DFT results

- MgGeO3 (space group I4/mcm), at 7.5 GPa: rigid-ion Morse (force field) volume 9.5 A^3/atom; vs measured: MgGeO3 (C2/c) at ambient pressure: volume 10.88 Å³/atom (293 K, diffraction)
- KAlTi2O6 (space group P4/mmm): optB88-vdW (remark: doubtful: it includes the strain energy of another functional's geometry) ΔHf -2.60 eV/atom
- W3MoO12 (space group P4), -2% uniaxial strain along [001]: PBE (remark: doubtful) electron band mass 0.23 m0
- Bi2Se3, 2D form: PBEsol ionization energy 5.96 eV
- ZrNbN2 (space group P-6m2), +1% biaxial strain in the (0001) plane: PBE density of states N(E) averaged over approximately EF ± 0.2 eV 0.420 states/eV per atom, Fermi velocity averaged over the Fermi surface 4.141 10⁵ m/s
- WMoTe4 (space group P-6m2), at 4 GPa: HSE06 calculated Eg (direct) 1.391 eV
- 4H-Ge: LDA lowest optical-branch frequency at the BZ center (negative for an imaginary mode) 49.95 cm^-1
- K2Zn3N2Te (space group P6/mmm), at 1.5 GPa: BLYP calculated Eg (direct) 0.675 eV
- Ga6TeSe2S3 (space group Cm): PBE+D3(BJ) average of the 4 shortest interatomic distances from the Ga site 2.446 Å
- Y2ScGaN4 (space group R-3m), -3% uniaxial strain along [1-100]: r²SCAN volume 12.4 A^3/atom
- BaMg2Bi2 (space group P-3m1), -1.2% uniaxial strain along [0001]: LDA calculated band gap 0.62 eV
- h-BN-type MgO, started as wurtzite: LDA static εr 6.7; vs measured: MgO (phase not stated): static permittivity 9.65 (298 K, at 100 Hz)
- SrCaC2O6 (space group Pmc21), +2.25% biaxial strain in the (001) plane, other dimensions held: CHGNet 0.3.0 (machine-learned potential) strain energy 5.231 meV atom⁻¹, average in-plane normal stress (+ tensile, − compressive) 2.835 GPa
- InAuO (space group Cmme), at 9 GPa: PBEsol lattice parameter along the a axis 6.088 Å, unit cell dimension b 8.567 Å, c lattice constant 3.889 Å, D_calc 10.73 g/cm³, average nearest-neighbor distance 2.100 Å
- La2ReO5 (space group P4/n): PBEsol bulk modulus B 132 GPa
- Na5LiS6 (space group Amm2), -0.75% biaxial strain in the (001) plane: PET-OMat-S (machine-learned potential) strain energy 0.382 meV atom⁻¹, average in-plane normal stress (+ tensile, − compressive) -0.380 GPa
- Be2C (space group Fm-3m), -2.25% uniaxial strain along [111]: WC direction-averaged hole mass mh (harmonic mean) 0.311 m0
- SiGe (space group Cm), +3.6% biaxial strain in the (001) plane: SevenNet-0 (machine-learned potential) volume 22.8 A^3/atom
- HfGeTi2O8 (space group Pmm2), -2% biaxial strain in the (001) plane: r2SCAN+rVV10 strain perpendicular to the (001) plane 3.755 %
- YScTi2O6 (space group P21/c): PBEsol ΔHf -3.15 eV/atom
- Ag2PbP2O7 (space group P-1): PBEsol volume 13.7 A^3/atom; vs measured: volume 14.17 Å³/atom (diffraction)
- W2Se3Te (space group P-3m1), P-3m1 order with 24% unlike pairs: GLLB-SC direction-averaged hole mass mh (harmonic mean) 1.359 m0
- beta′-AgMg, on the lattice of AgCd: LDA (remark: without LO-TO splitting) highest phonon wavenumber at q = 0 (without LO–TO splitting) 205 cm^-1
- L11 CoPt (space group R-3m), -3% uniaxial strain along [0001]: PBEsol mean lateral strain ε_lat 0.778 %